Computed values

| Compound | Space group | System | Method | Remark | Calculated band gap [eV] | experiment |
|---|---|---|---|---|---|---|
| Hf2S | P6_3/mmc | biaxially strained by +0.75% in the (0001) plane | HSE06 | - | 0.00 | - |
| CaScTaCu2 | I-4m2 | - | HSE06 | doubtful: it relaxed to a cell whose proportions differ from the given one's by over 8% | 0.00 | - |
| Cu4Si2S4TeSe | Cm | - | evGW0@r²SCAN | - | 1.10 | - |
| In2Ga3As3P2 | R3m | - | HSE06 | - | 0.81 | - |
| AgCNS | R3m | +0.5% uniaxial strain along [1-100] | r²SCAN+SOC | - | 2.54 | AgCNS (C2/c): band gap = 3.4 eV (powder, nanostructure, diffuse reflectance) |
| HfGeO4 | I-4m2 | constrained to the HfSnO4 lattice | DD-PBE0 | - | 4.31 | - |
| MgLaAuZn | Imm2 | - | BEEF-vdW | - | 0.00 | - |
| V4B2SnGe | P-6m2 | - | r²SCAN-L | - | 0.00 | - |
| Pt2Zn2Si | P-3m1 | constrained to the Pt2Zn2Ge lattice | r²SCAN+SOC | - | 0.00 | - |
| stannite-type Cu2ZnGeTe4 | - | -3% strain applied along the [110] axis | r²SCAN | - | 0.00 | - |
| Nb2V2CN3 | P3m1 | - | HSE06 | - | 0.00 | - |
| GaBP2 | P3m1 | +1% strain applied along the [1-100] axis | LDA | - | 0.28 | - |
| GeBi4Te7 | P-3m1 | - | r²SCAN+rVV10 | - | 0.78 | band gap = 0.22 eV (0 K) |
| CaZnSi2N4 | I-4 | - | HSE06 | - | 4.13 | - |
| BaS3 | P-42_1m | - | HSE06 | - | 2.48 | BaS3 (P-421m): band gap = 2.51 eV (nanostructure, diffuse reflectance) |
| BeCdZn2S4 | R3m | (0001) in-plane biaxial strain of +3%, no out-of-plane cell relaxation | r²SCAN | - | 2.23 | - |